First-principles data

[r2SCAN meta-GGA] calcium zinc oxide (Ca4ZnO5) (space group No. 79) (remark: doubtful): hole effective mass m_h* harmonically averaged over directions = 2.436 mₑ
[r2SCAN meta-GGA] intermetallic Ta3Nb8 (space group No. 12), (0 0 1) surface, d_slab = 6.2 Å: electron work function = 3.73 eV
[HSE06+D3(BJ)] BaCdPCl (space group R3m): computed energy band gap = 2.03 eV
[GGA-PBEsol] intermetallic Fe4Pt3Ni (space group No. 123): aggregate shear-wave velocity V_S = 2.782 km/s, Debye temperature Θ_D from the average sound velocity = 395.0 K
[HSE06 hybrid DFT] Cd2 Hg1 S2 Se1 (space group No. 119), neutral antisite selenium on the sulfur sublattice (SeS), 30-atom host supercell, chemical potentials taken from the elemental phases (remark: doubtful: it includes the strain energy of another functional's geometry): formation energy E_f = -0.08 eV
[DD-RSH-CAM] vacancy-ordered double perovskite Cs2TeI6, neutral interstitial tellurium (Te_i), 36 atoms per supercell: computed widest gap in the density of states around E_F = 2.145 eV, computed HOMO-LUMO energy gap ΔE_HL = 2.145 eV; vs experimental value: undoped Cs2TeI6 (Fm-3m): optical gap = 1.59 eV (UV-vis reflectance)
[AM05] HfMn6Sn6 (space group P6/mmm), (10-11) surface, 4.1 Å film (remark: doubtful: it includes the strain energy of another functional's geometry): specific surface energy = 1.52 J/m²
[GGA-PBEsol] HfZr2PtAuNiAl3 (space group Imm2): atomic volume = 17.0 Å3/atom
[GGA-PBEsol] wurtzite-derived orthorhombic ZnSnN2 (space group No. 33), (0 1 0) surface, d_slab = 10.1 Å: ionization potential (IP) = 5.53 eV
[DFT-LDA] KNaPdS2 (space group Cmc21) (remark: doubtful: it includes the strain energy of another functional's geometry): ΔH_f = -0.98 eV atom⁻¹
[rVV10] tantalum sulfide (TaS2) (space group No. 166): DOS near E_F (about ±0.4 eV) = 0.472 states/eV per atom, shear modulus (VRH average) = 22.80 GPa, polycrystalline Young's modulus (Hill) = 58.83 GPa, second-order elastic constant C11 = 151.7 GPa, second-order elastic constant C12 = 36.52 GPa, second-order elastic constant C13 = 13.21 GPa
[GGA-PBEsol] Ca1 Cs2 S2 Se2 Zn2 (space group No. 12): atomic volume = 27.0 Å3/atom